Computed values

Crystal & Symmetry & System & Method & Remark & V/N [Å³/atom] & experiment \\
\hline
Zr$_2$NTe & P4/mmm, no. 123 & - & optB86b-vdW & - & 19.2 & - \\
Hg$_3$Zn$_2$S$_3$Se$_2$ & Cm, no. 8 & - & PBEsol & - & 24.0 & - \\
SiO$_2$ & Ima2, no. 46 & - & PBEsol & - & 18.1 & SiO2 (P3221): volume = 12.56 Å³/atom (diffraction) \\
TiAl & R$\bar{3}$m, no. 166 & - & EAM (force field) & - & 16.5 & - \\
PbSi2 & I4/mmm & - & LDA & - & 20.0 & - \\
PdMn & P4/mmm, no. 123 & - & PET-OMat-S (machine-learned potential) & doubtful: it relaxed to a cell whose proportions differ from the given one's by over 8% & 15.2 & volume = 14.84 Å³/atom (diffraction) \\
Ti$_2$AlC MAX phase & P6$_3$/mmc, no. 194 & - & PBE & - & 14.0 & - \\
ZrO2 & P42/nmc & +1.2% biaxial strain in the (001) plane & PBEsol & - & 11.3 & unstrained ZrO2 (P42/nmc): volume = 11.16 Å³/atom (diffraction) \\
CdCl2 & R-3m & - & MACE-MPA-0+D3(BJ) (machine-learned potential) & - & 24.7 & volume = 24.94 Å³/atom (diffraction) \\
Pt2Ni2SiGe3 & Pm & +1.5% biaxial strain in the (001) plane & PBEsol & - & 14.5 & - \\
Y$_3$ScCu$_4$ & Im$\bar{3}$m, no. 229 & (111) biaxial strain, ε = +1% & PBEsol & - & 19.5 & - \\
HfZrO$_4$ & P$\bar{4}$m2, no. 115 & (100) biaxial strain, ε = +1.5% & WC & - & 11.2 & - \\
Hg$_6$SSe$_4$Te & P3m1, no. 156 & - & Stillinger-Weber (force field) & - & 28.4 & - \\
cubic perovskite PbSnO3 & Pm-3m & -1% uniaxial strain along [001] & CHGNet 0.3.0 (machine-learned potential) & - & 14.0 & unstrained PbSnO3 (Fd-3m): volume = 15.39 Å³/atom (diffraction) \\
defect chalcopyrite CdGa$_2$Te$_4$ & I$\bar{4}$, no. 82 & - & PBEsol & - & 31.4 & volume = 31.32 Å³/atom (diffraction) \\
AgBiO2 & C2/m & - & LDA & - & 17.3 & - \\